Q: What does r2SCAN give for BaAgZnO3 (Cmcm)?
A: The ΔH_f is -1.59 eV/atom.

Task: estimate the r²SCAN+rVV10 result for Y2GeTe4 (P4/mmm).
Answer: ΔH_f -1.04 eV/atom

Measurements on Al2Zr3 (P42/mnm) find a formation enthalpy of -245 kJ/mol (tetragonal Al2Zr3 type (tP20), 298 K, solution calorimetry in liquid Al).
Q: What does r2SCAN give for Al2Zr3 (No. 136)?
A: The ΔH_f is -0.44 eV/atom.

Q: What does HSE06 give for orthorhombic zinc germanium nitride (No. 33)?
A: The ΔH_f is -0.26 eV/atom.

Task: estimate the r2SCAN result for BeFe5Ni3Sc12Ti3 (No. 160).
Answer: ΔH_f -0.17 eV/atom

Task: estimate the r2SCAN result for Nb3Si2 (No. 127).
Answer: ΔH_f -0.70 eV/atom

Task: estimate the r2SCAN result for MgN4Ta2 (No. 13).
Answer: ΔH_f -1.16 eV/atom

Task: estimate the r2SCAN result for Co4Pt3Rh (No. 25).
Answer: ΔH_f -0.11 eV/atom

Task: estimate the r²SCAN+rVV10 result for TaTe5Y2 (No. 62).
Answer: ΔH_f -1.08 eV/atom

Task: estimate the r2SCAN result for Ti3Nb2Mn5 (Cm).
Answer: ΔH_f -0.08 eV/atom

Task: estimate the r2SCAN result for Hf2V (No. 140).
Answer: ΔH_f 0.20 eV/atom

Task: estimate the r2SCAN result for O3ScV (No. 148).
Answer: ΔH_f -3.20 eV/atom

Task: estimate the r²SCAN+U result for CdMgO6Se2 (No. 146) (no spin).
Answer: ΔH_f -1.44 eV/atom

Task: estimate the r2SCAN result for O4TiW (No. 12).
Answer: ΔH_f -2.69 eV/atom

Task: estimate the r2SCAN result for B2O6SrZr (No. 176).
Answer: ΔH_f -3.17 eV/atom

Q: What does r²SCAN+U+rVV10 give for Cl5IrNi (No. 12)?
A: The ΔH_f is -0.81 eV/atom.